VWFe2Co8 [P-4m2]; PBEsol (remark: doubtful); net magnetic moment 0.96 μB per atom
CsDyO2 [R-3m]; PBEsol; net magnetic moment 1.25 μB per atom
Hf$_{4}$FeIr$_{3}$ [I4/mmm, No. 139]; BLYP+SOC; net magnetic moment 0.15 μB per atom
Sc$_{2}$Fe$_{2}$CSn$_{2}$ [C2/m, No. 12], ferromagnetic configuration; PBEsol; net magnetic moment 0.26 μB per atom
RuCo3Ni3 [R3m], +2.25% biaxial strain in the (0001) plane; r²SCAN; net magnetic moment 1.25 μB per atom
CePt$_{2}$Zn$_{3}$ [P6/mmm, No. 191]; r²SCAN; net magnetic moment 0.17 μB per atom
D022 VPt3 [I4/mmm], spins alternating (101) planes; PBEsol; net magnetic moment 0.00 μB per atom [experiment: VPt3 (I4/mmm): saturation moment per atom = 0.025 μB (4.2 K, high-field magnetization to 150 kOe)]
AlB2-type CrB$_{2}$, biaxial ε$_{∥}$ = +1.5%, (0001) plane; r²SCAN; net magnetic moment 0.68 μB per atom
FeVO$_{4}$ [C2/m, No. 12]; PBEsol (remark: not the ground state); net magnetic moment 0.61 μB per atom
LaFeC$_{2}$ [Cc, No. 9], lattice parameters set to CeFeC$_{2}$ values; LDA; net magnetic moment 0.00 μB per atom
Sr$_{2}$Cr$_{2}$O$_{5}$ [Pmmm, No. 47], ↑↓↑↓ spin stacking of (001) planes; PBEsol+U+SOC (remark: doubtful); net magnetic moment 0.10 μB per atom
TbOF [Cmme, No. 67], lattice parameters set to ErOF values; PBEsol+U; net magnetic moment 0.00 μB per atom